[r²SCAN] LaCu2Si2 [I4/mmm]: bulk modulus B = 113 GPa
[r²SCAN] ScRuAl [Cmcm]: bulk modulus B = 140 GPa
[r²SCAN] Sc4Ni3Rh [Pmmm]: bulk modulus B = 124 GPa
[r²SCAN] Ta24W7Mo [Fm-3m]: bulk modulus B = 226 GPa
[r²SCAN] half-Heusler ZrCoSb [F-43m]: bulk modulus B = 146 GPa [experiment: bulk modulus 135 GPa]
[r²SCAN] Sc6FeAl2 [P-62m]: bulk modulus B = 69 GPa
[r2SCAN+rVV10] AgScSe2 [R3m]: bulk modulus B = 66 GPa
[r²SCAN] CuCdAlS3 [C2221]: bulk modulus B = 76 GPa
[r²SCAN] Cr5S8 [C2/m]: bulk modulus B = 70 GPa
[r²SCAN] Mn3CrSe6 [R-3]: bulk modulus B = 51 GPa
[r²SCAN] BiInS2 [P-1]: bulk modulus B = 23 GPa
[r²SCAN] SnSi2O6 [C2/c]: bulk modulus B = 109 GPa
[r²SCAN] Ca3ZrTi2(BO3)6 [P-3]: bulk modulus B = 129 GPa
[r²SCAN] SrCa2CdO4 [R-3m]: bulk modulus B = 116 GPa
[r2SCAN+rVV10] CeThN2 [R-3m]: bulk modulus B = 138 GPa
[PBEsol] Na3Ir4Ge4 [I-43m]: bulk modulus B = 117 GPa